[PBE+U] magnesium gadolinium platinum oxide MgGd2PtO6 (P2_1/c): largest local spin magnetic moment μ_spin = 6.840 μ_B
[DFT-PBEsol] ordered In0.25Ga0.75P (R3m), (0001)-plane biaxial strain: +1.5% (remark: without LO-TO splitting): ω_max(Γ) = 372 cm-1
[revPBE] gold boride Au2B3 (P6_3/mmc) (remark: doubtful): average DOS within approximately ±0.2 eV of the Fermi level = 0.305 states/eV per atom
[DFT-PBEsol] Fe-Ga-Sn compound Fe6GaSn (P-6m2), pressurized to 7.5 GPa: net spin moment = 1.61 μ_B/atom
[PET-OMAD-S (machine-learned potential)] beta1-NiZn, (001)-plane biaxial strain: -1.6%: strain energy = 2.694 meV/atom, average in-plane stress (tensile positive) = -2.087 GPa
[revPBE+D3(BJ)] NaInSe2 (R-3m), +2.4% uniaxial strain along [1-100]: atomic volume = 23.9 Å³/atom [experiment: unstrained NaInSe2 (R-3m): volume = 23.79 Å³/atom (diffraction)]
[DFT-PBEsol] Mg-Pb compound MgPb (Pmma), uniaxially strained by -1% along [010]: atomic volume = 25.2 Å³/atom
[PET-OMAD-S (machine-learned potential)] gallium carbide Ga4C (P-43m), pressurized to 8 GPa: atomic volume = 14.2 Å³/atom
[DFT-PBEsol] CuGaI4 (I-4), +1.5% biaxial strain in the (001) plane (remark: doubtful): CBM effective mass = 0.86 m0
[DFT (LDA)] tantalum niobium chromium nitride TaNbCrN3 (Imm2): net spin moment = 0.38 μ_B/atom
[PBE0@PBE] HNaO6Ta2 (R3): calculated smallest valence-to-conduction band gap at the same k-point = 6.233 eV
[DFT-PBE] Co-Pt-Al compound CoPtAl2 (P4/mmm), in the unit cell of CoNiAl2: average DOS within approximately ±0.2 eV of the Fermi level = 0.342 states/eV per atom, Fermi-surface average of v_F = 5.703 10⁵ m/s, spin polarization near the Fermi level = 8.48 %, largest local spin magnetic moment μ_spin = 0.796 μ_B
[DFT-r2SCAN] magnesium zinc telluride MgZn2Te3 (Cm), uniaxially strained by +3% along [100]: atomic volume = 30.6 Å³/atom
[DFT-PBE] ordered In0.5Al0.5P0.5Sb0.5 (R3m), uniaxially strained by +2% along [11-20]: lowest optical phonon frequency at Γ (imaginary shown as negative) = 50.96 cm-1
[r2SCANh] strontium cadmium arsenide SrCd2As2 (P-3m1), uniaxially strained by +3% along [1-100]: calculated energy gap = 1.08 eV
[DFT (LDA)] HfZr3N4 (P-6m2), -1.5% biaxial strain in the (0001) plane (remark: doubtful: the k-mesh, or the interpolation on it, may be too coarse): average DOS within approximately ±0.2 eV of the Fermi level = 0.291 states/eV per atom